Simulation summary

We ran DFT-PBE on Cr substituting for Fe in bcc Fe (space group Im-3m) (1 in 32) (remark: doubtful) and found that its N(E) within ~0.4 eV of EF is 0.863 states/eV per atom, its near-EF spin polarization is 22.22 %, its total spin moment per cell is 67.34 μB and its largest single-site spin moment (m_max) is 2.428 μB.

We ran DFT-PBEsol on Ru3Rh4 (space group C2/m) and found that its calculated band gap Eg is 0.0 eV.

We ran DFT (LDA) on the (010) surface of Sn2PbSi (space group P21/m) (6.7 Å film) and found that its N(E) within ~0.2 eV of EF is 0.393 states/eV per atom.

When ordered Sn0.5Si0.5O2 (space group Pc) is calculated with DFT-PBEsol, the volume is 17 Å³/atom.

We ran rigid-ion Morse (force field) on normal spinel Mg2SnO4 (space group Fd-3m) and found that its G_Hill is 49.04 GPa, its aggregate Young's modulus Y (VRH) is 132.5 GPa, its elastic tensor component C11 is 173.5 GPa, its elastic tensor component C12 is 135.9 GPa and its elastic tensor component C44 is 91.14 GPa.

We ran DFT-PBE on the (110) surface of cubic Li3Sb (4.6 Å film) and found that its EA is 2.9 eV. Measurements on Li3Sb (hexagonal, P63/mmc) find an electron affinity of 2.9 eV (n-type photocathode).

When the (11-20) surface of TaVN2 (space group P-6m2) (5.7 Å film) is calculated with DFT-PBEsol, the total magnetic moment per atom is 0.1 Bohr magnetons per atom.

When the (110) surface of NbNO (space group I41md) (7.0 Å film) is calculated with DFT-PBEsol, the EA is 4.5 eV.

When sphalerite ZnTe is calculated with PET-MAD-S 1.6 (machine-learned potential), the volume is 29 Å³/atom. In the lab, ZnTe (F-43m) shows a volume of 28.22 Å³/atom (diffraction).

When Ca-site Au in CaCdF4 (space group R-3m) (1 in 4) is calculated with DFT-PBE, the cell length a is 3.911 angstrom, the unit-cell edge length c is 19.68 angstrom, the mean distance between the dopant and its 8 nearest neighbours is 2.456 angstrom and the ΔV/V (per-atom volumes) is 2.002 %.

When a neutral S-on-Al antisite defect (6-fold site) in spinel CuAl5S8 (28-atom cell, from the pure elements) is calculated with PBE+D3 (remark: doubtful: it includes the strain energy of another functional's geometry), the formation energy is 4.8 eV.

We ran MACE-MPA-0 (machine-learned potential) on Hf3Ti3O (space group Cm) and found that its K0 is 132 GPa.

We ran DFT-PBE on O-site N (site 3 of 5) in In2PO5 (space group P-1) (1 in 20) and found that its cell length a is 5.327 angstrom, its b is 6.547 angstrom, its unit-cell edge length c is 6.899 angstrom, its mean separation between the doped site and its nearest neighbour (NN) is 1.607 angstrom and its ΔV/V (per-atom volumes) is -0.011 %.

We ran DFT-PBE on In-site Ge in ordered In0.5Al0.5As (space group R3m) (under -1.2% of biaxial strain in the (0001) plane ({111} on the underlying cubic axes), 1 in 7) and found that its energy of substitution is 0.9 eV.

When the (11-20) surface of Ga4AlP2As3 (space group R3m) (7.9 Å film) is calculated with DFT-PBEsol, the valence band maximum below the vacuum level is 5.2 eV.

When the (11-20) surface of ordered In0.25Al0.75N (space group P3m1) (6.4 Å film) is calculated with PET-OMat-S (machine-learned potential), the surface energy is 1.6 J/m^2.